We ran PBE on In4AuAlAs5P (space group Cm, #8) and found that its electronic density of states near the Fermi level (within about 0.4 eV) is 0.301 states/eV per atom.
When monoclinic nickel tungstate (magnetic ordering: ferromagnetic) is calculated with PBEsol+U, the max. atomic spin moment m$_{s}$ is 1.706 μB. Measurements on NiWO4 (P2/c) find an ordered moment of 2.25 μB (single crystal, for Ni, single-crystal neutron diffraction).
When In$_{2}$GaAs$_{3}$ (space group Imm2) is calculated with PBEsol, the a-axis length is 4.197 angstrom, the unit-cell parameter b is 12.61 angstrom, the length of lattice vector c is 5.961 angstrom, the crystal density is 5.519 g cm⁻³ and the ⟨d$_{NN}$⟩ is 2.516 angstrom.
When Cs$_{2}$CuBiI$_{6}$ (space group P4/mmm) is calculated with PET-MAD-S 1.6 (machine-learned potential), the formation energy from the elements is -1.0 eV per atom.
We ran GW (G0W0@PBE) on TiGeO$_{4}$ (space group Cmmm) and found that its calculated band-gap energy is 2.7 eV.
When MgHgZnTe$_{3}$ (space group P3m1) (ordered, space group P3m1, 50% unlike pairs) is calculated with PBEsol, the formation energy from the elements is -0.4 eV per atom.
We ran PET-OMAD-S (machine-learned potential) on MgZn$_{3}$Se$_{4}$ (space group P3m1) (biaxially strained by +3% in the (0001) plane) and found that its strain energy is 13.68 meV atom⁻¹ and its mean in-plane stress σ$_{∥}$ (positive = tensile) is 3.015 GPa.
We ran LDA on YGaN$_{2}$ (space group P$\bar{4}$m2) and found that its electron band mass is 0.22 m_0.
We ran Tersoff (force field) on SiGe (space group Pmma) (biaxially strained by +1% in the (010) plane) and found that its softest optical mode frequency at q = 0 (negative if unstable) is 181.2 cm-1.
We ran r2SCAN on Sr$_{2}$TiRuO$_{6}$ (space group P4/mmm) (biaxially strained by +3.6% in the (100) plane) and found that its electronic density of states near the Fermi level (within about 0.2 eV) is 0.144 states/eV per atom, its spin polarisation near the Fermi level is -62.27 %, its max. atomic spin moment m$_{s}$ is 1.435 μB, its strain energy is 34.42 meV atom⁻¹ and its mean in-plane stress σ$_{∥}$ (positive = tensile) is 12.19 GPa.
When Ru$_{2}$Co$_{2}$NiSi$_{10}$ (space group Cm) is calculated with MACE-MPA-0 (machine-learned potential) (remark: without LO-TO splitting), the ω$_{max}$(Γ) is 427 cm-1.
When Pr$_{3}$CoNi (space group Pnnm) is calculated with PBE, the a-axis length is 10.02 angstrom, the unit-cell parameter b is 12.81 angstrom and the length of lattice vector c is 3.922 angstrom.
We ran PBE on Sc$_{5}$InN$_{6}$ (space group P2/m) ([010] axis strained uniaxially by +1%) and found that its softest optical mode frequency at q = 0 (negative if unstable) is 116.8 cm-1.
When AlB$_{3}$N$_{4}$ (space group Imm2) (at 3 GPa) is calculated with HSE06@PBE, the calculated lowest direct band-gap energy E$_{dir}$ is 4.037 eV.
When CsGeI$_{2}$Br (space group Fmmm) is calculated with PBE, the crystal density is 4.389 g cm⁻³, the ⟨d$_{NN}$⟩ is 3.145 angstrom, the a-axis length is 8.679 angstrom, the unit-cell parameter b is 11.83 angstrom and the length of lattice vector c is 15.90 angstrom.
We ran WC on NiZnTi2O6 (space group R3) (remark: doubtful) and found that its electron band mass is 2.82 m_0.